lithium gallium carbide LiGaC (space group P63/mmc) by MS2 → Debye temperature derived from elastic moduli 471.1 K
W2Mo2SSe7 (space group Pm), +4.5% (001) biaxial strain by PBE+D3(BJ) → calculated bandgap 0.45 eV
rock-salt ZrN (space group Fm-3m), at 7.5 GPa by r²SCAN → near-Fermi-level density of states (DOS, window half-width ≈ 0.2 eV) 0.317 states/eV per atom, mean Fermi velocity ⟨vF⟩ 10.64 10⁵ m/s, ħω_p (directional average) 9.094 eV, orientation-averaged ρλ product 6.558 10⁻¹⁶ Ω m² [measured: ZrN (Fm-3m): plasma energy 7.66 eV (film, 295 K, Drude-Lorentz fit to published optical spectra)]
SrRuO3 (space group Cmcm) by PBE (remark: doubtful) → near-Fermi-level density of states (DOS, window half-width ≈ 0.2 eV) 0.527 states/eV per atom
rutile MgF2 (space group P42/mnm), (001)-plane biaxial strain: -3.6%, cell clamped out of plane by r²SCAN+D3(BJ) → total (electronic + ionic) dielectric constant 4.9 [measured: unstrained MgF2 (P42/mnm): static permittivity 5.5]
HfCo6Si2Ge4 (space group P-6m2) by optB88-vdW → calculated bandgap 0.00 eV
AuZnGaAs2 (space group P2/m) by PET-MAD-S 1.6 (machine-learned potential) (remark: doubtful: it relaxed to a cell whose proportions differ from the given one's by over 8%) → formation energy from the elements 0.09 eV per atom
ordered Sc0.5In0.5N (space group P4/mmm) by MACE-MPA-0 (machine-learned potential) → second-order elastic constant C44 119.7 GPa